Calculated properties

| Compound | Symmetry | Case | Method | Remark | Result | experiment |
|---|---|---|---|---|---|---|
| tetragonal AlIr2YZr | I-4m2, no. 119 | under uniaxial strain of -1.2% in the [001] direction | r2SCAN | - | lattice constant a 4.151 Å; lattice constant c 11.52 Å; density 9.901 g/cm³; mean distance to the nearest neighbour 2.711 Å; shortest distance from Al to its first shell of neighbours 2.621 Å; longest distance from Al to its first shell of neighbours 2.935 Å | - |
| hexagonal FeInO3 | - | under 3 GPa | LDA | not the ground state | magnetic moment 0.54 μB per atom | - |
| cubic AlCu2Ti | Fm-3m, no. 225 | biaxially strained by +0.8% in the (001) plane | PET-OMat-S (machine-learned potential) | without LO-TO splitting | highest zone-center phonon 287 cm⁻¹ | - |
| tetragonal AgCd2GaTe4 | I-42m, no. 121 | biaxially strained by +1% in the (001) plane | HSE06 | - | strain normal to the (001) plane -1.295 % | - |
| monoclinic Al2InN6Y3 | C2/m, no. 12 | - | PET-MAD-S 1.6 (machine-learned potential) | - | lowest optical phonon at the zone centre (negative if imaginary) -328.2 cm⁻¹ | - |
| tetragonal TiTe (titanium monotelluride) | I41md, no. 109 | lattice parameters set to HfTe values | r2SCAN | - | mean distance to the nearest neighbour 2.886 Å; mean distance from the Ti site to its 6 nearest neighbours 2.892 Å | - |
| Hf2GaC | R-3m | - | PET-OMat-S (machine-learned potential) | without LO-TO splitting | highest zone-center phonon 587 cm⁻¹ | - |
| PdMgF6 | R-3 | on the lattice of PdZnF6 | r2SCAN | - | mean distance to the nearest neighbour 1.924 Å; mean distance from the Mg site to its 6 nearest neighbours 1.992 Å | - |
| rock-salt ZrC | Fm-3m | +3% biaxial strain in the (110) plane, other dimensions held | r2SCAN | - | density of states within about 0.2 eV of the Fermi level 0.135 states/eV per atom; energy relative to the unstrained cell 39.38 meV/atom; mean in-plane stress, positive in tension 15.02 GPa | - |
| tetragonal As2Cu3W | P-4m2, no. 115 | - | HSE06 | - | volume 14.8 Å³ per atom | - |
| monoclinic BrCsHI | Pm, no. 6 | - | AFQMC | - | cohesive energy 2.485 eV/atom | - |
| cubic F6In2MnZn | Fm-3m, no. 225 | +2% (110) biaxial strain, out-of-plane dimension fixed | r2SCAN | - | lowest optical phonon at the zone centre (negative if imaginary) -47.21 cm⁻¹ | - |
| rhombohedral ordered CaS0.5Se0.5 | R-3m, no. 166 | biaxially strained by +1.5% in the (0001) plane | PET-OMAD-S (machine-learned potential) | - | volume 24.2 Å³ per atom | - |
| ZrV4W | F-43m | - | rev-vdW-DF2 | doubtful: the average over energy may be far from the value at the Fermi level itself, and can even change the other way | density of states within about 0.2 eV of the Fermi level 1.457 states/eV per atom | - |
| Sr2MnTeO6 | I4/m | - | HSE06 | not the ground state | magnetic moment 0.50 μB per atom | - |
| BaBi2O6 | P-31m | - | WC | - | volume 17.9 Å³ per atom | - |
| orthorhombic ordered Cs0.25Rb0.5Na0.25F | Imm2, no. 44 | - | PBE0 | - | lowest optical phonon at the zone centre (negative if imaginary) 11.90 cm⁻¹ | - |
| orthorhombic N5Nb4V | Amm2, no. 38 | - | PBEsol | - | density of states within about 0.2 eV of the Fermi level 0.147 states/eV per atom; shear modulus (Hill average) 228.5 GPa; Young's modulus (Hill average) 558.7 GPa; Poisson's ratio (Hill average) 0.223; longitudinal speed of sound in a polycrystal 8.944 km/s; transverse speed of sound in a polycrystal 5.343 km/s | - |
| orthorhombic PRuSc2 | Amm2, no. 38 | - | PBEsol | - | formation energy -0.95 eV per atom | - |
| hexagonal AgPSr | P63/mmc, no. 194 | - | r2SCAN | - | volume 23.3 Å³ per atom | volume = 23.09 Å³/atom (diffraction) |
| trigonal Au2SrTe2 | P-3m1, no. 164 | - | r2SCAN+D4 | - | calculated band gap 0.00 eV | - |
| Sn3Si7 | I-4m2 | +3% uniaxial strain along [110] | vdW-DF3-opt2 | doubtful: the average over energy may be far from the value at the Fermi level itself, and can even change the other way | density of states within about 0.2 eV of the Fermi level 0.144 states/eV per atom | - |
| NbPt2 | Immm | -1.6% biaxial strain in the (001) plane | WC | - | density of states within about 0.2 eV of the Fermi level 0.508 states/eV per atom; mean Fermi velocity 6.446 10⁵ m/s | - |
| BeCdZn2S4 | R3m | - | r2SCAN+D3(BJ)-ATM | doubtful: it includes the strain energy of another functional's geometry | formation energy -0.97 eV per atom | - |